First-principles data

Calculations on zinc tin trioxide (ZnSnO₃) (C2/m) (+3% uniaxial strain along [001]) with MACE-MPA-0 (machine-learned potential) yield an E(ε) − E(0) of 3.875 meV atom⁻¹ and a stress along the uniaxial loading direction (positive for tension) of 3.297 GPa.

In the lab, LiNbO3 (rhombohedral, R3c) shows a formation enthalpy of -1342 kJ/mol (powder, 298 K, oxide melt solution calorimetry with thermochemical cycle). With revPBE, we obtain for paraelectric lithium metaniobate (remark: doubtful: it includes the strain energy of another functional's geometry) an E_f of -2.4 eV/atom.

When unstrained Mn2V2O7 (alpha, triclinic, P-1) is measured, the ordered moment is 5.19 μB (single crystal, for Mn, 4 K, single-crystal neutron diffraction refinement). Calculations on β-Mn2V2O7 (C2/m) (+2.4% uniaxial strain along [010]) with PBEsol yield a highest spin moment of any atom of 3.725 μ_B, an E(ε) − E(0) of 1.771 meV atom⁻¹ and a stress along the uniaxial loading direction (positive for tension) of 2.037 GPa.

When RuSi (P213) is measured, the band gap is 0.26 eV (electrical transport). With PBE0@PBE, we obtain for B20 ruthenium monosilicide a calculated VBM–CBM gap of 1.1 eV.

With rSCAN, we obtain for GePb₃C₃Sn (Pmm2) a DOS within ~0.2 eV of E_F of 0.155 states/eV per atom.

Calculations on MnSrS₃ (P6₃mc) with r2SCAN (remark: doubtful: it includes the strain energy of another functional's geometry) yield an E_f of -1.4 eV/atom.

Calculations on anticotunnite dicesium sulfide with mBJ yield a m_e* of 0.66 m_e.

Experimentally, unstrained MgS (Fm-3m) has a highest zone-centre phonon of 240 cm⁻¹ (infrared spectroscopy). With r2SCAN, we obtain for MgS (F-43m) (+1.5% uniaxial strain along [111], other dimensions held) (remark: without LO-TO splitting) a highest phonon wavenumber at q = 0 (without LO–TO splitting) of 329 cm⁻¹.